Compound & Symmetry & System & Method & Remark & Result & experimental value \\
\hline
Lu2C3N6 & C2/m & - & SevenNet-0 (machine-learned potential) & without LO-TO splitting & highest zone-center phonon frequency 2142 cm-1 & Lu2C3N6 (R-3c): highest zone-centre phonon 2080 cm⁻¹ (infrared) \\
Ba2Hg3Ga & Pmm2 & - & HSE06 & - & lowest optical phonon at the zone centre (negative if imaginary) 44.25 cm⁻¹ & - \\
CsTiO6I & P312 & (0001)-plane biaxial strain: -3% & PBEsol0 & - & calculated band gap 4.72 eV & - \\
RbK3SeSO6 & P3m1 & - & r²SCAN+D3(BJ) & - & formation energy -1.75 eV/atom & - \\
NbW3MoC5 & P3m1 & - & r²SCAN & - & calculated band gap 0.00 eV & - \\
VCo3Te4 & P-43m & - & PBEsol & without LO-TO splitting & highest zone-center phonon frequency 290 cm-1 & - \\
Rb2HfCl4Br2 & I4/mmm & - & HSE06 & doubtful & hole mass (harmonic mean over directions) 1.362 m_e & - \\
ZnSnPAs & R3m & - & PBEsol & - & shear modulus (Hill average) 32.40 GPa; Young's modulus (Hill average) 82.82 GPa; elastic constant C11 120.9 GPa; elastic constant C12 45.12 GPa; elastic constant C13 28.91 GPa; elastic constant C33 113.8 GPa & - \\
Zr6Ti4AgPd & I4/mmm & - & HISS & - & volume 20.1 Å³/atom & - \\
TiSiC2 & P-4m2 & - & LDA & doubtful: it includes the strain energy of another functional's geometry & formation energy -0.08 eV/atom & - \\
ZrSe5 & Cmcm & -2.4% uniaxial strain along [001], other dimensions held & r²SCAN+D3(BJ) & without LO-TO splitting & highest zone-center phonon frequency 309 cm-1 & - \\
WRu2Ni & P4/mmm & -2% uniaxial strain along [001] & r²SCAN+rVV10 & - & density of states within about 0.2 eV of the Fermi level 0.504 states/eV per atom; mean Fermi velocity 5.135 10⁵ m/s; energy relative to the unstrained cell 3.901 meV/atom; uniaxial stress, positive in tension -4.824 GPa & - \\
titanite-type CaGe2O5 & C2/c & - & MS1 & - & formation energy -2.21 eV/atom & - \\
PNSe & I212121 & - & PBEsol & - & volume 19.3 Å³/atom & - \\
CdHg3SeTe3 & R3m & - & LDA & - & volume 32.3 Å³/atom & - \\
LiCa2AgF6 & R3 & - & PET-MAD-S 1.6 (machine-learned potential) & - & lowest optical phonon at the zone centre (negative if imaginary) 65.04 cm⁻¹ & - \\
tetragonal perovskite barium metaplumbate & - & - & MACE-MPA-0 (machine-learned potential) & without LO-TO splitting & highest zone-center phonon frequency 600 cm-1 & - \\
CuHg2GaTeSe2S & P1 & - & PET-OMat-S (machine-learned potential) & - & bulk modulus 48 GPa & - \\
La3RuZn2 & P4/mmm & (001)-plane biaxial strain: -0.8% & r²SCAN & without LO-TO splitting & highest zone-center phonon frequency 129 cm-1 & - \\
MgMn3STe3 & Amm2 & - & PET-OMat-S (machine-learned potential) & not the ground state & formation energy -0.36 eV/atom & - \\
Zr2N & P42/mnm & - & LAK & - & formation energy -1.32 eV/atom & - \\
gold & - & -0.75% [111] uniaxial strain & r²SCAN+D4 & - & resistivity times mean free path, ρλ (in the basal plane) 8.410 10⁻¹⁶ Ω m²; resistivity times mean free path, ρλ (along c) 8.407 10⁻¹⁶ Ω m² & - \\
Li2ClBr & P-4m2 & - & r²SCAN+D3(BJ) & without LO-TO splitting & highest zone-center phonon frequency 394 cm-1 & - \\
Sr2Ru4Ge2AsP & Amm2 & - & SCAN+rVV10 & - & volume 18.4 Å³/atom & - \\